DFT results

2H-SiGe, (10-10) face, H-passivated thin film, t = 10.3 Å by PBE0@PBE -> EA 3.03 eV
Ruddlesden-Popper Ba2ZrS4, (100) face, 7.4 Å thick layer by GGA-PBEsol -> EA 3.43 eV
NaCl-type CaSe, (110) face, 10.5 Å thick layer by GGA-PBEsol -> EA 2.66 eV [experiment: CaSe (Fm-3m): electron affinity 2.32 eV (temperature dependence of conductivity and thermionic emission)]
KCaCO3F, (11-20)-oriented slab, ~8 Å thick, outermost O replaced by Se by HSE -> EA 1.96 eV
NaSi2N3 (Cmc21), (110) surface, 4.8 Å film by GGA-PBEsol -> EA 1.44 eV
β-Ge3N4, (0001) face, 7.8 Å thick layer by rev-vdW-DF2 -> EA 5.55 eV
NaZnSb (P4/nmm), (100) surface, 8.8 Å film by GGA-PBEsol -> EA 3.23 eV
NaMgAs (No. 129), (001) face, 21.6 Å thick layer by HSE03 -> EA 1.77 eV
CdZnS2 (No. 156), (11-20) face, 7.9 Å thick layer by WC -> EA 3.96 eV
low cristobalite (SiO2), (100) face, 10.2 Å thick layer by GGA-PBE -> EA 4.81 eV [experiment: SiO2 (amorphous): electron affinity 0.9 eV (298 K)]
WO2 (No. 160), two-dimensional crystal, number of layers: 4 by r²SCAN -> EA 5.28 eV
GaAl2Sb3 (P3m1), (11-20) surface, 4.3 Å film by HSE -> EA 3.50 eV
Sn2SiGe3 (Cm), (010) surface, 4.2 Å film, hydrogen-capped by PBE+D3(BJ) -> EA 3.13 eV
thortveitite-type In2Ge2O7 (No. 12), (110) face, 5.3 Å thick layer by optB86b-vdW -> EA 6.07 eV
rhombohedral CrCl3, two-dimensional crystal, 1L by LDA -> EA 5.08 eV
InGaN2 (No. 31), (100) face, 10.2 Å thick layer by GGA-PBE -> EA 4.69 eV
GeSi5 (Imm2), (100) surface, 7.8 Å film, hydrogen-capped by PBE0@PBE -> EA 2.86 eV
In2SeS (P21/m), sheet, 2 layers by HSE06@PBE -> EA 3.65 eV
GeAsSe, neutral selenium vacancy defect in a sheet, 24-atom supercell by GGA-PBEsol (remark: doubtful) -> EA 4.37 eV
beta-GaS (No. 194), two-dimensional crystal, number of layers: 4 by LDA -> EA 4.29 eV
Sn3MgO4, two-dimensional crystal by r²SCAN (remark: doubtful) -> EA 1.92 eV
MgTaNbO6 (No. 113), (101) face, 8.4 Å thick layer by r²SCAN -> EA 4.84 eV
Y2Sc3N5 (No. 12), (100) face, 19.1 Å thick layer by LDA -> EA 2.84 eV
SnSb2Te4, sheet by LDA -> EA 4.46 eV